DFT results

formula & space group & system & method & remark & result & measured \\
\hline
Hf2Zr2Se5Te3 & P3m1 & neutral Se vacancy (site 5 of 5), 36-atom cell, from the pure elements & r²SCAN+D3(BJ) & - & E$_{f}$ 4.3 eV & - \\
(0 1 0)-oriented BiIn$_{2}$IrO$_{8}$ surface & Cmmm & film 10.4 angstroms in thickness & DFT (r2SCAN) & not the ground state & EA 6.3 eV & - \\
GaSb & P42/mnm & (001) surface, 8.7 Å film & LAK & - & VBM depth below vacuum 5.0 eV & GaSb (F-43m): ionisation energy 4.76 eV \\
C$_{4}$MoNbTi$_{6}$ & R3m & - & hybrid DFT (HSE06) & - & average DOS within approximately ±0.4 eV of the Fermi level 0.484 states/eV per atom & - \\
CoFePt$_{2}$ & I4/mmm & neutral vacant iron site (Va$_\text{Fe}$), 32-atom supercell & DFT (r2SCAN) & - & avg. 1NN radial relaxation around the defect (+ outward, − inward) -0.007 Å; largest displacement magnitude among host-lattice atoms 0.044 Å & - \\
ordered Zr$_{0.5}$Ti$_{0.5}$S$_{2}$ & P2/m & two-dimensional structure, 1-layer slab & BEEF-vdW & doubtful & conduction-band effective mass 0.53 m0 & - \\
O$_{5}$SbV & C2/c & bismuth dopant on an antimony site (Bi$_\text{Sb}$), site fraction 1/4 & DFT (LDA) & doubtful: it includes the strain energy of another functional's geometry & substitution energy E$_{sub}$ 2.5 eV & - \\
(0 1 0)-oriented C$_{2}$MnSc$_{2}$ surface & C2/m & film 9.3 angstroms in thickness & DFT (r2SCAN) & - & ⟨d$_{NN}$⟩ 1.992 Å; film thickness t from the outermost nuclear positions 7.116 Å; shortest interatomic distance 1.793 Å & - \\
(1 0 0)-oriented Cl$_{4}$Cs$_{2}$O$_{2}$Os surface & I4/mmm & film 10.8 angstroms in thickness & MACE-MPA-0 (machine-learned potential) & - & E$_{surf}$ 0.1 J m-2 & - \\
(0 1 0)-oriented ordered ScPtGa$_{1.5}$Al$_{0.5}$ surface & Cm & film 8.4 angstroms in thickness & hybrid DFT (HSE06) & - & vacuum work function 4.4 eV & - \\
M-YTaO4 & C2/c & Ir substituting for Y, 1 in 4 & hybrid DFT (HSE06) & - & computed largest spacing between adjacent energy levels near the Fermi level 3.360 eV; computed energy gap between occupied and unoccupied states 3.360 eV & undoped YTaO4 (C2/c): band gap 5.0 eV (transmittance) \\
AlBMn & C2/m & neutral hydrogen at an interstitial site (H$_\text{i}$), 36-atom cell, μ$_{i}$ = μ$_{i}$(pure element) & r²SCAN+rVV10 & - & E$_{f}$ 0.5 eV & - \\